Computed values

Au$_5$Ag$_6$Cu in No. 71, neutral silver vacancy (V$_{\mathrm{Ag}}$) (next to 4 Ag, 6 Au and 2 Cu), 36-site supercell, all Δμ = 0 relative to the elemental phases; PET-OMAD-S (machine-learned potential); defect formation enthalpy ΔH$_f$: 0.88 eV
hexagonal-diamond Ge in No. 194, copper substitutional (Cu$_{\mathrm{Ge}}$), 1 in every 48 substituted; DFT (r2SCAN); cell parameter a: 3.978 Å; cell length c: 6.617 Å; mean dopant–neighbour distance over the 4 closest atoms: 2.335 Å; relative change in volume per atom: -0.484 %
MgZr$_3$N in No. 221, phosphorus-on-nitrogen substitution (P$_{\mathrm{N}}$), 1 in every 8 substituted; DFT (PBEsol); substitution energy: 2.70 eV
ZnN$_2$H$_4$Te in No. 4, neutral hydrogen vacancy (V$_{\mathrm{H}}$) (site 4 of 4), 32-site supercell, all Δμ = 0 relative to the elemental phases; PET-OMat-S (machine-learned potential); defect formation enthalpy ΔH$_f$: 1.77 eV
CrRh$_3$ in No. 221, nickel-on-chromium substitution (Ni$_{\mathrm{Cr}}$), 1 in every 8 substituted; DFT (r2SCAN) (remark: doubtful); density of electronic states g(E) within roughly 0.4 eV on either side of the Fermi level: 0.982 states/eV per atom; degree of spin polarisation around E$_F$: 22.24 %; cell spin magnetic moment: 10.01 Bohr magnetons; largest local magnetic moment (spin contribution): 2.863 Bohr magnetons
Mo$_2$C, (11$\bar{2}$0) surface slab, thickness ≈ 10 Å; DFT (r2SCAN); density of electronic states g(E) within roughly 0.2 eV on either side of the Fermi level: 0.772 states/eV per atom
Ni$_5$Al$_2$Ge in No. 12, silicon-on-germanium substitution (Si$_{\mathrm{Ge}}$), 1 in every 4 substituted; DFT (r2SCAN); substitution energy: -0.61 eV
ordered Sb$_2$S$_{1.5}$Se$_{1.5}$ in No. 26; rev-vdW-DF2; calculated energy gap: 0.85 eV [experiment: Sb2S1.5Se1.5 (alloy, Pnma): band gap = 1.33 eV (nanostructure, optical absorption)]
Nb$_2$Pt$_9$Au in No. 123, neutral hydrogen at an interstitial site (H$_{\mathrm{i}}$), 24-site supercell; MVS; density of electronic states g(E) within roughly 0.4 eV on either side of the Fermi level: 0.402 states/eV per atom
Ta3Mo2Rh in P4/mmm; DFT (PBEsol); formation energy per atom: -0.28 eV/atom
Rb$_2$HgGeSe$_4$ in No. 82, (100)-oriented surface, 3.9 Å thick film; DFT (LDA); ionization energy: 5.37 eV
Ir$_3$Co in No. 44, (100)-oriented surface, 8.1 Å thick film; vdW-DF-C09; density of electronic states g(E) within roughly 0.2 eV on either side of the Fermi level: 1.583 states/eV per atom; degree of spin polarisation around E$_F$: -11.45 %; largest local magnetic moment (spin contribution): 1.610 Bohr magnetons
Pt$_3$CuAl$_2$ in No. 123, neutral antisite copper on the aluminum sublattice (Cu$_{\mathrm{Al}}$), 24-site supercell, all Δμ = 0 relative to the elemental phases; MS-PBEl (remark: doubtful: it includes the strain energy of another functional's geometry); defect formation enthalpy ΔH$_f$: 1.23 eV
MgBeSn$_2$As$_4$ in No. 82, (100)-oriented surface, 5.8 Å thick film; DFT (r2SCAN); E$_{surf}$: 0.79 J/m^2
Hf$_2$PdNi$_3$Al$_2$ in No. 115, manganese-on-nickel substitution (Mn$_{\mathrm{Ni}}$) (site 2 of 3), 1 in every 12 substituted; TM; substitution energy: 0.62 eV
ordered Mg$_{0.5}$Zn$_{0.5}$Se in No. 31; DFT (PBEsol); calculated E$_g$ (direct): 1.789 eV
MnPd$_3$Al$_4$ in No. 123, cobalt-on-manganese substitution (Co$_{\mathrm{Mn}}$), 1 in every 4 substituted; MACE-MPA-0 (machine-learned potential); substitution energy: -0.52 eV
Hg3As2Cl2 in P-1, neutral As vacancy, 35-atom cell; r²SCAN+D4; calculated largest energy gap near the Fermi level: 1.049 eV; calculated HOMO-LUMO energy gap ΔE$_{HL}$: 0.000 eV
Hf$_2$O in No. 58; optB88-vdW; density of electronic states g(E) within roughly 0.4 eV on either side of the Fermi level: 0.383 states/eV per atom
BaW4O12 in Im-3m, Sn substituting for W, 1 in 8; hybrid DFT (HSE06); density of electronic states g(E) within roughly 0.4 eV on either side of the Fermi level: 0.073 states/eV per atom
Cs$_2$SeF$_2$Cl$_4$ in No. 139, antimony-on-selenium substitution (Sb$_{\mathrm{Se}}$), 1 in every 4 substituted; r²SCAN+D3(BJ)-ATM; cell spin magnetic moment: 1 Bohr magnetons; largest local magnetic moment (spin contribution): 0.175 Bohr magnetons
PdAu$_3$Cu$_2$In$_3$ in No. 189, (10$\bar{1}$0)-oriented surface, 19.8 Å thick film; r²SCAN+SOC; WF: 4.79 eV
K$_2$Mg$_2$Si$_2$O$_7$ in No. 162, (10$\bar{1}$0)-oriented surface, 13.2 Å thick film; sX-LDA; calculated energy gap: 4.46 eV
BaPt$_2$Ga$_2$ in No. 139; HISS; density of electronic states g(E) within roughly 0.4 eV on either side of the Fermi level: 0.440 states/eV per atom